DFT results

anatase (TiO2), ε_[110] = +1%, uniaxial by PET-OMat-S+D3(BJ) (machine-learned potential) → lowest Γ-point phonon frequency excluding acoustic modes (imaginary reported as negative) 106.8 cm-1
InSb in P63/mmc by DFT-PBEsol → volume 27.8 Å³/atom [expt.: InSb (F-43m): volume = 33.85 Å³/atom (diffraction)]
Li2OsFeN6 in R-3 by MACE-MPA-0 (machine-learned potential) → formation energy per atom 0.51 eV per atom
Y2PN in P4/mmm by DFT-r2SCAN → G_H 84.37 GPa, isotropic Young's modulus in the Voigt–Reuss–Hill (VRH) scheme 202.2 GPa, c11 220.3 GPa, c12 65.23 GPa, c13 47.68 GPa, c33 242.6 GPa
BiNiO2F2 in C2/c by DFT-r2SCAN → maximum site-projected spin moment 1.870 μ_B
LuYAl2O6 in P4/mmm by HSE06@PBE → calculated min. direct gap 5.509 eV
half-Heusler TaFeSb, uniaxial ε_[110] = +3%, ε_⊥ = 0 by DFT-PBE → total (electronic + ionic) dielectric constant 38.8
FeBiBr in Pmn21 by DFT-PBEsol → volume 22.1 Å³/atom
YNb3C3 in P-6m2, -3% (0001) biaxial strain by WC → density of states within about 0.2 eV of the Fermi energy 0.526 states/eV per atom
ScInN2 in R-3m by PET-MAD-S 1.6 (machine-learned potential) → volume 11.9 Å³/atom
ZrSiO4 in Cmmm, under an applied pressure of 12 GPa by rigid-ion Morse (force field) (remark: without LO-TO splitting) → highest-frequency Γ mode without LO–TO splitting 1040 cm-1 [expt.: ZrSiO4 (zircon, tetragonal, I41/amd) at ambient pressure: highest zone-centre phonon = 1008 cm⁻¹ (Raman spectroscopy)]
MgSe in P63mc by HSE06@PBE → calculated E_g 3.42 eV [expt.: MgSe (zinc blende, F-43m): band gap = 4.05 eV (300 K)]
Rb3As5O9 in P31m by DFT-PBEsol → volume 20.7 Å³/atom
Nb4CN3 in P3m1, -2.25% (0001) biaxial strain by WC → volume 12.8 Å³/atom
RbKLa2Se4 in C2/m by PET-OMat-S+D3(BJ) (machine-learned potential) → lowest Γ-point phonon frequency excluding acoustic modes (imaginary reported as negative) 65.85 cm-1
ScPb2TaO6 in P4/mmm, relaxed from Pmmm by DFT-PBE → calculated E_g 2.13 eV
Fe2CoPtNi4 in Pmm2, ε_[010] = +3%, uniaxial by EAM (force field) → energy difference ΔE with respect to the unstrained lattice 2.907 meV per atom, uniaxial stress σ (positive in tension) 2.883 GPa
NaMnAs in P4/nmm by DFT-PBE (remark: not the ground state) → D_calc 4.577 g/cm^3, mean NN distance 2.613 Å, lattice parameter a 3.869 Å, c 7.408 Å, mean As-site bond distance (CN = 4) 2.439 Å [expt.: density = 4.09 g/cm³ (Cu2Sb type, measured density), a = 4.206, c = 7.077 Å (neutron powder diffraction)]
NbZrC2 in P4/nmm by DFT-PBE (remark: doubtful) → density of states within about 0.2 eV of the Fermi energy 0.334 states/eV per atom
Li2TaNbO6 in Cm by DFT-PBE → volume 12.6 Å³/atom
WPF in P-6m2 by DFT (LDA) → density of states within about 0.2 eV of the Fermi energy 0.893 states/eV per atom
W3NbS8 in P-6m2, +1.5% biaxial strain in the (0001) plane by DFT-PBE → calculated E_g 0.00 eV
MgZnSe2 in R3m by DFT-PBE → formation energy per atom -0.96 eV per atom
InGa2AlP4 in Amm2, -2% (100) biaxial strain by GFN1-xTB (tight binding) → energy difference ΔE with respect to the unstrained lattice 7.898 meV per atom, average in-plane stress (tensile positive) -2.810 GPa
β-Ag2Te in P21/c by DFT-PBEsol → density of states within about 0.4 eV of the Fermi energy 0.140 states/eV per atom
Zn2GeSiN4 in Pc, ε_[001] = -1%, uniaxial by DFT-PBEsol → lattice parameter a 5.116 Å, unit-cell edge length b 6.354 Å, c 5.284 Å, D_calc 5.559 g/cm^3, mean NN distance 1.842 Å, d_min(Ge–first shell) 1.842 Å
CsCl-type ZnAg by DFT-r2SCAN → density of states within about 0.2 eV of the Fermi energy 0.234 states/eV per atom
Gd2O2Se in I4/mmm by DFT-PBEsol → net magnetization 2.80 μB/atom
Mg2ZrTiO6 in R3 by SevenNet-0 (machine-learned potential) → G_H 64.98 GPa, isotropic Young's modulus in the Voigt–Reuss–Hill (VRH) scheme 170.0 GPa, c11 251.1 GPa, c12 119.3 GPa, c13 92.66 GPa, c33 225.2 GPa
Mn3RhN in Pm-3m, under an applied pressure of 6 GPa by DFT (LDA) → lattice parameter a 3.657 Å, D_calc 9.562 g/cm^3, mean NN distance 1.980 Å, d_min(Mn–first shell) 1.829 Å, longest Mn bond length in the first coordination shell 1.829 Å, volumetric strain -1.681 %
GaSb3Se2Te4 in Pm by PET-OMat-S+D3(BJ) (machine-learned potential) → formation energy per atom -0.19 eV per atom
TlInAsCl in Fmmm by PET-OMat-S (machine-learned potential) (remark: without LO-TO splitting) → highest-frequency Γ mode without LO–TO splitting 213 cm-1